Simulation summary

Sb4Se3 [R-3m], at 3 GPa by r2SCAN+D3(BJ) (remark: without LO-TO splitting) → ω_max(Γ) 204 cm^-1
ZnIn2Se4 [P-42m], +1% biaxial strain in the (001) plane by DFT-r2SCAN → volume per atom 28 Å³ per atom; vs measured: unstrained ZnIn2Se4 (I-4): volume 26.60 Å³/atom (diffraction)
MgZnS2 [P3m1], at 2 GPa by DFT-PBEsol (remark: without LO-TO splitting) → ω_max(Γ) 379 cm^-1
RbAu [Fm-3m], on the lattice of CsAu by MN15-L → computed direct gap Eg,dir 2.200 eV
PbCd3Te4 [Cm] by DFT (LDA) → electron band mass 0.19 m_0
Al2C3N6 [R-3c] by MS-PBEl → volume per atom 11 Å³ per atom
TiMnAlGa [I4/mmm] by DFT-PBEsol → mixing enthalpy with respect to P4/mmm TiMnAl2 and P4/mmm TiMnGa2 -3.938 meV atom⁻¹, ν_VRH 0.255, longitudinal wave velocity of the polycrystalline aggregate 6.323 km s⁻¹, polycrystalline transverse sound velocity 3.624 km s⁻¹, ΘD (elastic) 497.0 K
Zn3CdO8 [R-3] by DFT-r2SCAN → harmonic mean of the directional hole effective masses 1.141 m_0, highest phonon frequency at q = 0 for the cell used in the calculation 873.4 cm^-1, mixing enthalpy with respect to Pa-3 ZnO2 and Pa-3 CdO2 19.46 meV atom⁻¹
MgCdTe2 [P4/mmm] by DFT-HSE06 → lowest zone-centre optic mode frequency (negative when imaginary) 30.66 cm^-1
NaLaSn2O6 [R3] by DFT-PBEsol → theoretical density 6.411 g/cm³, average distance from each atom to its closest neighbor 2.114 Å, lattice parameter a 5.681 Å, c 13.77 Å, ⟨d⟩ from the Sn site to its 6 NNs 2.060 Å
NbRh2Al3 [P4/mmm] by DFT-HSE06 → density of states N(E) averaged over approximately EF ± 0.2 eV 0.327 states/eV per atom, isotropic shear modulus μ (Hill approximation) 102.6 GPa, Hill-averaged Young's modulus 261.1 GPa, stiffness matrix element C11 340.3 GPa, stiffness matrix element C12 110.5 GPa, stiffness matrix element C13 136.1 GPa
CuCdGaS3 [Cm] by PET-OMAD-S (machine-learned potential) → K0 73 GPa